Calculations on a substitutional bromine impurity at the sulfur site (site 1 of 4) in KCrAs₂S₇ [C2] (1 in 21) with PBE yield a cell spin magnetic moment of 8.001 Bohr magnetons and a largest local magnetic moment (spin contribution) of 2.481 Bohr magnetons.

With PET-MAD-S 1.6 (machine-learned potential), we obtain for TiHfCN [P4/mmm] a lowest optical phonon frequency at Γ (imaginary shown as negative) of 197.4 cm⁻¹.

With MACE-MPA-0 (machine-learned potential), we obtain for ZnCdAl4O8 [F-43m] an aggregate shear-wave velocity VS of 3.970 km s⁻¹ and a ΘD (elastic) of 608.2 K.

Calculations on GeWO₅ [Cm] with PBEsol yield a D_calc of 6.877 g cm⁻³, an average nearest-neighbor distance ⟨dNN⟩ of 1.839 Å, a unit-cell edge length a of 12.23 Å, a cell parameter along the b axis of 6.998 Å, a c-axis lattice parameter of 6.769 Å and a lattice parameter β (conventional cell) of 122.7 degrees.

Calculations on S substituting for P in a sheet of AgBiPCl (under +1% of biaxial strain in its plane, 25% S) with PBEsol (remark: doubtful) yield a cell spin magnetic moment of 0.994 Bohr magnetons and a largest local magnetic moment (spin contribution) of 0.136 Bohr magnetons.

Calculations on the (100) surface of Cs2ZrPAs [Immm] (10.4 Å film) with optB88-vdW yield a WF of 3.1 eV.

With PBEsol, we obtain for ZrSiC₂ [P6₃mc] a volume per atom of 13 Å3/atom.

Calculations on Bi₃SbS₂Se₄ [Cm] with r2SCAN+D3(BJ) yield a D_calc of 6.805 g cm⁻³, an average nearest-neighbor distance ⟨dNN⟩ of 2.801 Å, a unit-cell edge length a of 19.32 Å, a cell parameter along the b axis of 4.067 Å, a c-axis lattice parameter of 7.063 Å and a lattice parameter β (conventional cell) of 96.94 degrees.

Calculations on a (010)-oriented CoNiB surface [Ima2] (7.4 Å film) with PBEsol yield a magnetic moment per atom of 0.2 μB/atom.

Calculations on HfZrN2 [P4/mmm] with r2SCAN yield a DOS near EF (about ±0.4 eV) of 0.313 states/eV per atom, a Hill-averaged shear modulus GH of 162.9 GPa, an E_Hill of 408.6 GPa, a mixing enthalpy with respect to Fm3̄m ZrN and Fm3̄m HfN of 4.491 meV atom⁻¹, an isotropic Poisson ratio (VRH) of 0.254 and a longitudinal sound velocity vl (polycrystalline) of 6.860 km s⁻¹.

With revPBE, we obtain for the (111) surface of Co [Fm-3m] (4.0 Å film) a computed energy gap of 0.0 eV. When bulk Co (A1, Fm-3m) is measured, the band gap is 0 eV (metallic, no gap).

With HSE06, we obtain for a sheet of Hf2ZrSnSe8 (remark: doubtful: the k-points may have missed a band edge, or a crossing of bands) an EA of 6.2 eV.

With HSE06@PBE, we obtain for InGaSeTe [Cm] a computed direct gap Eg,dir of 0.661 eV.

Calculations on Bi substituting for Nb in delta′-NbN [P63/mmc] (1 in 18) with PBE yield a DOS near EF (about ±0.4 eV) of 0.248 states/eV per atom.

With PBEsol, we obtain for InAl₂N₃ [P6₃mc] a unit-cell edge length a of 3.240 Å and a c-axis lattice parameter of 15.92 Å.

With PBEsol, we obtain for a neutral ruthenium vacancy in RuCuAl₄ [R3̄m] (24-atom cell, from the pure elements) an E_form of 1.5 eV.

With LDA, we obtain for beta-HgS a bulk modulus B of 65 GPa. When HgS (P3221) is measured, the bulk modulus is 19.4 GPa (powder, high-pressure X-ray diffraction to 20 GPa).

With PBEsol, we obtain for a (110)-oriented Mg₃ZnO₄ surface [P4/mmm] (6.3 Å film) a computed direct gap Eg,dir of 2.963 eV.

Calculations on a (100)-oriented NbTiO₄ surface [I4̄m2] (3.9 Å film) with r2SCAN yield a computed energy gap of 0.0 eV.

Calculations on KCoNiIn₉ [P6̄m2] with PBEsol yield a DOS near EF (about ±0.4 eV) of 0.324 states/eV per atom and a mixing enthalpy with respect to P6/mmm KCo₂In₉ and P6/mmm KNi₂In₉ of 0.372 meV atom⁻¹.

Calculations on CoPtSi₂ [Pmc2₁] with PET-OMat-S (machine-learned potential) yield a lowest optical phonon frequency at Γ (imaginary shown as negative) of 81.44 cm⁻¹.

With LDA, we obtain for a neutral silicon vacancy (next to 3 Mo, 5 Si and 2 W) in WMoSi₄ [P2₁/m] (24-atom cell, from the pure elements) (remark: doubtful: it includes the strain energy of another functional's geometry) an E_form of 3.4 eV.

Calculations on Al₄GaN₅ [R3̄m] with HSE06 yield a computed maximum gap around the Fermi energy of 4.646 eV and a computed energy gap between occupied and unoccupied states of 4.646 eV.

Calculations on a sheet of WMoTe2S2 with rSCAN yield a DOS near EF (about ±0.4 eV) of 0.246 states/eV per atom.